DFT results

formula	space group	system	functional	result	lab value
monoclinic CdPb$_{4}$Se$_{3}$Te$_{2}$	No. 8	with the lattice vectors of CdHg$_{4}$Se$_{3}$Te$_{2}$	HISS	calculated smallest direct gap 1.439 eV	-
cubic WO$_{3}$ (tungsten oxide)	No. 221	under 5 GPa	MN12-SX	calculated smallest direct gap 3.201 eV	WO3 (P21/c) at ambient pressure: smallest direct gap = 3.5 eV (direct optical gap, photoelectrochemical)
bixbyite In$_{2}$O$_{3}$	-	biaxial ε$_{∥}$ = +0.75%, (111) plane	GGA-PBEsol	calculated smallest direct gap 1.021 eV	unstrained In2O3 (Ia-3): band gap = 2.6 eV
bcc Ar	No. 229	-	HSE06+D3	calculated smallest direct gap 10.18 eV	Ar (solid, Fm-3m): band gap = 14.17 eV (Wannier exciton series limit, exciton absorption spectra)
Sc4In3N7	I4/mmm	-	rSCAN	calculated smallest direct gap 0.973 eV	-
monoclinic RuO$_{4}$ (ruthenium oxide)	No. 15	-	B1WC	calculated smallest direct gap 3.629 eV	-
Sc2CuAgTe4	Ima2	-	r²SCAN	calculated smallest direct gap 0.719 eV	-
orthorhombic Pb$_{3}$CdSSe$_{3}$	No. 44	-	LDA	calculated smallest direct gap 0.993 eV	-
orthorhombic Cs$_{3}$H$_{2}$F	No. 71	-	r2SCAN+D3(BJ)	calculated smallest direct gap 3.174 eV	-
RbK2Tl3I6	C2/m	-	TASK	calculated smallest direct gap 5.035 eV	-
Ag6AsPS6	R3	at 0.5 GPa	HSE06@PBE	calculated smallest direct gap 2.460 eV	-
Na2CdSnCl6	R3	-	GW (G0W0 from HSE06)	calculated smallest direct gap 5.283 eV	-
tetragonal Pb$_{2}$MoWO$_{8}$ (lead molybdenum tungsten oxide)	No. 82	-	TASK	calculated smallest direct gap 3.947 eV	-
ZnYGaSe2Te2	C2	-	HSE	calculated smallest direct gap 1.806 eV; hole mass (harmonic mean over directions) 0.462 m_e	-
anti-Ruddlesden–Popper Ca$_{4}$As$_{2}$O	No. 139	biaxial ε$_{∥}$ = -1.5%, (100) plane	DD-r2SCANH	calculated smallest direct gap 2.370 eV	-
rhombohedral Sr$_{2}$SiGeH$_{12}$	No. 166	biaxial ε$_{∥}$ = +1.2%, (0001) plane	PBEsol+D3	calculated smallest direct gap 2.015 eV	-
rhombohedral In$_{5}$GaAlP$_{7}$ (indium gallium aluminum phosphide)	No. 160	+2.4% (0001) biaxial strain, out-of-plane dimension fixed	HSE	calculated smallest direct gap 1.241 eV	-
orthorhombic BaAu$_{2}$P$_{4}$ (barium gold phosphide)	No. 70	under 4 GPa	r²SCAN	calculated smallest direct gap 0.874 eV	-
monoclinic CuGe$_{2}$As$_{3}$	No. 9	under 0.5 GPa	HSE	calculated smallest direct gap 0.184 eV	-
trigonal Ce$_{2}$HfO$_{6}$ (cerium hafnium oxide)	No. 164	-	B3LYP	calculated smallest direct gap 3.430 eV	-
rhombohedral CdZn$_{4}$S$_{2}$Se$_{3}$	No. 160	biaxial ε$_{∥}$ = +2.4%, (0001) plane	HSE	calculated smallest direct gap 2.196 eV; energy relative to the unstrained cell 9.320 meV/atom; mean in-plane stress, positive in tension 2.862 GPa	-
CsKCa2As2	P4mm	-	GGA-PBEsol	calculated smallest direct gap 1.503 eV	-
triclinic C$_{20}$H$_{10}$N$_{2}$	No. 2	-	RS-DDH	calculated smallest direct gap 2.300 eV	-
orthorhombic MgHg$_{2}$S$_{2}$Se	No. 36	-	LDA	calculated smallest direct gap 0.570 eV	-
corundum-type Ga$_{2}$O$_{3}$	-	-	GW (G0W0 from PBEsol)	calculated smallest direct gap 4.795 eV	smallest direct gap = 5.32 eV (corundum)
Sn4Pb4SeSTe6	No. 2	-	HSE12s	calculated smallest direct gap 0.485 eV	-
elpasolite Cs$_{2}$AgBiCl$_{6}$	-	biaxial ε$_{∥}$ = -0.75%, (001) plane	GLLB-SC	calculated smallest direct gap 4.260 eV	-
Cs2O	Pnma	-	r²SCAN	calculated smallest direct gap 2.207 eV	Cs2O (R-3m): smallest direct gap = 2.2 eV (powder, 4.2 K, optical absorption)
monoclinic C$_{14}$Cl$_{8}$S$_{2}$	No. 14	-	HSE06+D3	calculated smallest direct gap 3.100 eV	-
tetragonal HgI (mercury iodide)	No. 139	biaxial ε$_{∥}$ = -3%, (001) plane	evGW0@r2SCAN	calculated smallest direct gap 3.083 eV	-
BeP2	P21/c	-	HSE	calculated smallest direct gap 1.806 eV	-
rhombohedral K$_{5}$HF$_{4}$	No. 166	-	HSE	calculated smallest direct gap 5.708 eV	-